At the r2SCAN level, HgMo6Se6S2 (space group R-3, #148) shows a highest magnetic moment on any atom of 0.16 μ_B, a net magnetization of 0.07 T, a magnitude of the spin polarisation P at the Fermi energy of 6 % and an E(lowest non-FM order) − E(FM) of 4.7 meV per magnetic atom.
At the PBE level, palladium oxide (space group P42/m, #84) shows a formation energy from the elements of -0.39 eV/atom. In the lab, PdO (P42/mmc) shows a formation enthalpy of -112.6 kJ/mol, or -0.5835 eV/atom (298 K).
According to r2SCAN, LaNi2P2 (space group I4/mmm, #139) has an average volume per atom of 16.0 A^3/atom. As measured, it has a volume of 15.47 Å³/atom (diffraction).
According to PBE, LiSrNbS4 (space group I-4, #82) has an average volume per atom of 25.3 A^3/atom.